DFT results

With WC, we obtain for SnGe (space group P63mc) a transverse speed of sound in a polycrystal of 2.321 km/s and an elastic Debye temperature of 249.6 K.
With DFT (PBEsol), we obtain for CSi7 (space group Pm) a transverse speed of sound in a polycrystal of 5.066 km/s and an elastic Debye temperature of 648.8 K.
With PET-MAD-S 1.6 (machine-learned potential), we obtain for Nb4CN3 (space group Pmn21) a transverse speed of sound in a polycrystal of 4.777 km/s and an elastic Debye temperature of 710.3 K.
Calculations on Mg2SnSe3 (space group Immm) with DFT (PBEsol) yield a transverse speed of sound in a polycrystal of 2.584 km/s and an elastic Debye temperature of 302.7 K.
Calculations on Li2S3 (space group Cmc2_1) with DFT (PBEsol) yield a transverse speed of sound in a polycrystal of 2.639 km/s and an elastic Debye temperature of 334.0 K.
Calculations on Al2SbAs (space group P-4m2) with DFT (PBE) yield a transverse speed of sound in a polycrystal of 2.935 km/s and an elastic Debye temperature of 324.7 K.
With DFT-LDA, we obtain for TiSiO4 (space group Cmmm) a transverse speed of sound in a polycrystal of 5.970 km/s and an elastic Debye temperature of 952.9 K.
Calculations on NaLiAl2O4 (space group C222_1) with DFT (PBEsol) yield a transverse speed of sound in a polycrystal of 4.025 km/s and an elastic Debye temperature of 590.4 K.
When Co (P63/mmc) is measured, the transverse speed of sound is 3037 m/s (hcp, polycrystal) and the Debye temperature is 445 K (low-temperature value). With DFT (PBEsol), we obtain for hcp Co a transverse speed of sound in a polycrystal of 3.607 km/s and an elastic Debye temperature of 549.2 K.
Calculations on GaAl2PAs2 (space group I-4m2) with PBE+D3(BJ) yield a transverse speed of sound in a polycrystal of 3.348 km/s and an elastic Debye temperature of 395.4 K.
Calculations on Al3P2As (space group P3m1) with PBE+D3(BJ) yield a transverse speed of sound in a polycrystal of 3.955 km/s and an elastic Debye temperature of 474.2 K.
Calculations on ScAl3O6 (space group R-3) with rigid-ion Morse (force field) yield a transverse speed of sound in a polycrystal of 5.281 km/s and an elastic Debye temperature of 837.8 K.
When LiBr (NaCl structure, Fm-3m) is measured, the transverse speed of sound is 2.072 km/s (polycrystal, derived from elastic constants and density, VRH average). When LiBr (NaCl type, Fm-3m) is measured, the Debye temperature is 267 K (diffraction, from X-ray Debye-Waller factors). Calculations on LiBr (space group P6_3/mmc) with DFT (PBEsol) yield a transverse speed of sound in a polycrystal of 2.186 km/s and an elastic Debye temperature of 267.4 K.
Calculations on HfVSi2 (space group Pmmm) with DFT (PBE) yield a transverse speed of sound in a polycrystal of 2.712 km/s and an elastic Debye temperature of 363.9 K.
Calculations on NaSbTe2 (space group R-3m) with DFT (PBEsol) yield a transverse speed of sound in a polycrystal of 1.808 km/s and an elastic Debye temperature of 190.7 K.
Calculations on SnSiGe2O8 (space group C2/c) with MACE-MPA-0 (machine-learned potential) yield a transverse speed of sound in a polycrystal of 4.676 km/s and an elastic Debye temperature of 718.9 K.
Calculations on SnSi5Ge6 (space group Pmm2) with GFN1-xTB (tight binding) yield a transverse speed of sound in a polycrystal of 2.986 km/s and an elastic Debye temperature of 345.0 K.
In the lab, C (cubic, Fd-3m) shows a transverse speed of sound of 12.31 km/s (298 K, quasi-isotropic). In the lab, C (diamond, Fd-3m) shows a Debye temperature of 2230 K (limit as T approaches 0 K). Calculations on C (space group R-3) with MACE-MPA-0 (machine-learned potential) yield a transverse speed of sound in a polycrystal of 11.19 km/s and an elastic Debye temperature of 2063 K.
Experiment gives MnF2 (P42/mnm) a transverse speed of sound of 2.841 km/s (rutile, 300 K, Hill average of single-crystal constants, pulse ultrasonic) and a Debye temperature of 392.4 K (rutile, 293 K, from elastic constants, Hill average of single-crystal constants, pulse ultrasonic). Calculations on rutile-type MnF2 with DFT (r2SCAN) yield a transverse speed of sound in a polycrystal of 2.708 km/s and an elastic Debye temperature of 386.7 K.
Calculations on InAl3Sb2As2 (space group Amm2) with r²SCAN+D3(BJ) yield a transverse speed of sound in a polycrystal of 2.746 km/s and an elastic Debye temperature of 303.3 K.
As measured, AlN (P63mc) has a transverse speed of sound of 6333 m/s, or 6.333 km/s (wurtzite) and a Debye temperature of 966 K (single crystal, from elastic constants, average of measured single-crystal elastic constants). Calculations on AlN with DFT (PBEsol) yield a transverse speed of sound in a polycrystal of 6.078 km/s and an elastic Debye temperature of 918.9 K.
Measurements on RbNiF3 (P63/mmc) find a Debye temperature of 325 K (single crystal, calorimetric, low temperature, lattice part after subtracting calculated spin-wave specific heat, ac calorimetry). With DFT (PBE), we obtain for cubic RbNiF3 (space group Pm-3m) a transverse speed of sound in a polycrystal of 2.884 km/s and an elastic Debye temperature of 396.3 K.
Experiment gives PtBi (P63/mmc) a Debye temperature of 157.6 K (single crystal, calorimetric, T^3 term of the low-temperature heat capacity in 0.1 T). With optB88-vdW, we obtain for PtBi (space group Pm-3m) a transverse speed of sound in a polycrystal of 1.140 km/s and an elastic Debye temperature of 136.0 K.
Calculations on NbP (space group Fm-3m) with DFT (PBE) yield a transverse speed of sound in a polycrystal of 3.694 km/s and an elastic Debye temperature of 483.8 K.
Measurements on Si (Fd-3m) find a transverse speed of sound of 5.33 km/s and a Debye temperature of 649 K (0 K, from elastic constants). Calculations on hexagonal diamond Si with modified Tersoff (force field) yield a transverse speed of sound in a polycrystal of 5.443 km/s and an elastic Debye temperature of 660.1 K.
Calculations on HfZrH4 (space group Imma) with PET-MAD-S 1.6 (machine-learned potential) (remark: doubtful: it relaxed to a cell whose proportions differ from the given one's by over 8%) yield a transverse speed of sound in a polycrystal of 1.720 km/s and an elastic Debye temperature of 278.4 K.
Experiment gives PbTiO3 (P4mm) a Debye temperature of 337 K (polycrystal, calorimetric, specific heat). Calculations on cubic PbTiO3 (starting symmetry: Pmmm) with PBE+U yield a transverse speed of sound in a polycrystal of 3.383 km/s and an elastic Debye temperature of 482.5 K.
With PET-OMat-S (machine-learned potential), we obtain for NaBiSe2 (space group Fd-3m) a transverse speed of sound in a polycrystal of 1.895 km/s and an elastic Debye temperature of 207.6 K.
With DFT (PBE), we obtain for LiGaSSe (space group I2_12_12_1) a transverse speed of sound in a polycrystal of 2.379 km/s and an elastic Debye temperature of 280.2 K.
With SevenNet-l3i5 (machine-learned potential), we obtain for MoWN2 (space group P3m1) a transverse speed of sound in a polycrystal of 2.681 km/s and an elastic Debye temperature of 412.3 K.
Calculations on TiZrGe2 (space group P-6m2) with DFT (PBEsol) yield a transverse speed of sound in a polycrystal of 2.714 km/s and an elastic Debye temperature of 349.0 K.
Calculations on HfSi5N8 (space group Pm) with GFN1-xTB (tight binding) yield a transverse speed of sound in a polycrystal of 3.583 km/s and an elastic Debye temperature of 523.5 K.